First-principles data

[HSE06] MgO (magnesium oxide), (1 1 0) slab, 6.0 Å slab: theoretical band gap = 3.37 eV; vs measured: bulk MgO (magnesia, Fm-3m): band gap 7.8 eV
[rev-vdW-DF2] MoWS4 (P-6m2), neutral Mo interstitial, under -1% of biaxial strain in the (0001) plane, 24-atom cell: largest shift of a host atom = 0.958 Å
[PW91] zinc-blende InP (F-43m), (110) surface, 10.4 Å film (remark: doubtful: it includes the strain energy of another functional's geometry): surface energy = 0.60 J/m2; vs measured: surface energy 0.86 J/m² ((110) face, fracture surface energy)
[EAM (force field)] PdNi2 (P-3m1) (remark: without LO-TO splitting): top optical phonon = 259 cm-1
[PET-OMat-S (machine-learned potential)] Ta8CoNi3 (P422): shear modulus (Hill average) = 71.72 GPa, Young's modulus (Hill average) = 192.8 GPa, highest zone-centre vibration of the computed cell = 329.8 cm⁻¹, energy of mixing from Ta2Co and Ta2Ni in the I4/mcm structure = -0.531 meV/atom, Poisson's ratio (Hill average) = 0.344, longitudinal speed of sound in a polycrystal = 4.492 km/s
[MACE-MPA-0 (machine-learned potential)] Ti2RuAl (1 1 0) surface (P4/mmm), 8.8 Å slab: surface energy = 1.73 J/m2
[SevenNet-0 (machine-learned potential)] LuScSi2O7 (C2), V_O^{0} center (site 4 of 4), pure-element reservoirs, 33-atom supercell: defect formation energy = 6.70 eV
[PBE] fluorite-type cobalt disilicide (1 1 1) surface, 6.1 Å slab: density of states within about 0.2 eV of the Fermi level = 0.553 states/eV per atom
[rSCAN] PbFCl-type zirconium oxysulfide (1 0 0) surface, 9.0 Å slab: electron affinity = 4.32 eV
[PBE+D3(BJ)] TiSnSe4 (C2/m), sheet, 3 layers (remark: doubtful): cleavage energy = 0.41 J/m2
[r2SCAN] Zn4Sn4SbP7 (P1): energy of formation = -0.22 eV/atom
[PBE+D3] CeLaTe6 (Amm2) (remark: doubtful): density of states within about 0.2 eV of the Fermi level = 0.750 states/eV per atom, spin polarisation near the Fermi level = 64.67 %
[r²SCAN+D3(BJ)] MoAlB MAB phase: density of states within about 0.4 eV of the Fermi level = 0.205 states/eV per atom
[MACE-MPA-0+D3(BJ) (machine-learned potential)] ScAlN2 (P4/mmm): energy of formation = -1.58 eV/atom
[PBEsol+D3(BJ)] cubic SrF2 (Fm-3m): theoretical band gap = 6.61 eV
[rVV10] Bi3Sb5S6Se6, sheet (remark: doubtful): electron affinity = 4.73 eV
[PBE+D3(BJ)] Sb2S3 (antimony trisulfide) (R-3m), V_Sb^{0} center, (0001) biaxial strain ε = +1.5%, 35-atom cell, S-rich limit: defect formation energy = 1.19 eV
[optB88-vdW] SnGe4C (11-20) surface (P3m1), 7.8 Å slab (remark: doubtful: it includes the strain energy of another functional's geometry): surface energy = 0.47 J/m2
[PET-OMat-S (machine-learned potential)] RuCuAl2 (1 1 0) surface (P4/mmm), 4.3 Å slab: surface energy = 1.68 J/m2
[r2SCAN] ordered Na0.5Li0.5H (P4/mmm): volume = 11.2 Å³/atom
[r2SCAN] monoclinic zinc tungstate: volume = 11.0 Å³/atom; vs measured: volume 11.03 Å³/atom (diffraction)
[LDA] EuGe2-type barium disilicide (11-20) surface, 4.0 Å slab (remark: doubtful: it includes the strain energy of another functional's geometry): surface energy = 0.79 J/m2
[MACE-MPA-0 (machine-learned potential)] B3N2P (Cm), P_N^{0} center (site 4 of 4), pure-element reservoirs, 36-atom supercell (remark: doubtful: it relaxed to a cell whose proportions differ from the given one's by over 8%): defect formation energy = 3.79 eV
[PBEsol] PtNi3Si4 (R3), Pt_Si^{0} center (next to 6 Ni, 1 Pt and 6 Si), pure-element reservoirs, 32-atom supercell: defect formation energy = -1.78 eV
[PBEsol] MnP-type palladium monosilicide (0 1 0) surface, 5.2 Å slab: density of states within about 0.2 eV of the Fermi level = 0.379 states/eV per atom
[PBEsol] Th3Au4 (R-3), V_Au^{0} center (site 3 of 3), 28-atom supercell: density of states within about 0.4 eV of the Fermi level = 1.003 states/eV per atom
[PBE] AgGa2 (P4/mmm), V_Ag^{0} center, 24-atom supercell: density of states within about 0.4 eV of the Fermi level = 0.375 states/eV per atom
[PBEsol] Mg2Cd2SeTe3 (Pmmm): density of states within about 0.4 eV of the Fermi level = 0.176 states/eV per atom
[AM05] Cu2NiSn (P21/m), (010) surface, 6.4 Å film: density of states within about 0.2 eV of the Fermi level = 0.538 states/eV per atom
[SevenNet-0 (machine-learned potential)] L10 NiCu: energy of formation = 0.03 eV/atom
[r2SCAN] chalcopyrite cadmium silicon arsenide (I-42d), Zn_Cd center, 1-in-8 replacement: theoretical widest gap near the Fermi level = 1.115 eV, theoretical gap between filled and empty levels = 1.115 eV; vs measured: undoped CdSiAs2 (chalcopyrite, I-42d): band gap 1.6 eV (298 K)
[HSE06@PBE] Ge2SbInS5 (P3m1), free-standing 2D crystal, 2 layers thick (remark: doubtful): ionization energy = 5.41 eV